Simulation summary

Mg2Be4Se3Te3 (space group P3m1) by PET-OMat-S (machine-learned potential) => B0 51 GPa
orthorhombic MgCdHgTe3 (space group C222_1) by r2SCAN+D4 => electron effective mass 0.10 mₑ
orthorhombic ZrRu3N4 (space group Cmmm), at 12 GPa by PBEsol => atomic volume 9.7 Å³ per atom
hexagonal CrSi2 by LC-ωPBE => calculated lowest direct band-gap energy E_dir 6.157 eV [observed: smallest direct gap = 0.67 eV (optical absorption)]
hexagonal Mo4AlGeC2 (space group P-6m2) by SCAN (remark: doubtful: it includes the strain energy of another functional's geometry) => enthalpy of formation -0.11 eV atom⁻¹
rhombohedral Co4NiVS8 (space group R3m), +1% biaxial strain in the (0001) plane by HSE06 (remark: doubtful) => largest single-site spin moment (m_max) 2.442 μ_B
trigonal Ta3Si5C8 (space group P3m1) by mBEEF => enthalpy of formation -0.01 eV atom⁻¹
Rb2FeF5 (space group P4/mmm) by r2SCAN (remark: doubtful: two programs disagree under PBEsol) => calculated band gap 2.32 eV
tetragonal Ba2Mg4GaSn3 (space group P-4m2) by r2SCAN+rVV10 => electronic DOS in a window of about ±0.2 eV centered on the Fermi energy 0.359 states/eV per atom
monoclinic Ge5S6 (space group C2/m) by PBEsol => atomic volume 19.2 Å³ per atom
tetragonal Si3Ge2Sn (space group I-4m2) by PBEsol => enthalpy of formation 0.06 eV atom⁻¹
tetragonal ordered NbVSi2As1.5P0.5 (space group I4mm) by PBEsol => single-crystal elastic constant C33 353.9 GPa, single-crystal elastic constant C44 84.58 GPa, Poisson's ratio (Voigt–Reuss–Hill average) 0.232, longitudinal sound velocity vl (polycrystalline) 7.129 km s⁻¹, transverse elastic wave velocity in the polycrystal 4.214 km s⁻¹, ΘD (elastic) 567.6 K
Ag, +0.75% biaxial strain in the (110) plane by r2SCAN+D3(BJ) => electronic DOS in a window of about ±0.2 eV centered on the Fermi energy 0.259 states/eV per atom, mean Fermi speed 14.68 10⁵ m/s
tetragonal Hf3Sc3Ru4Ir2 (space group P4/mmm) by PBEsol+DMFT => calculated band gap 0.00 eV
C14H8N2 (space group P21), at 3 GPa by r2SCAN+D3(BJ) (remark: doubtful: two programs disagree under rVV10) => b-axis lattice constant 11.26 Å, change in cell volume -13.49 % [observed: C14H8N2 (P21): a = 3.78, b = 11.368, c = 12.089 Å (single crystal, 173 K, single-crystal diffraction, on the paper's own axes)]
orthorhombic Fe4CoNi2 (space group Fmm2) by r2SCAN => atomic volume 11.3 Å³ per atom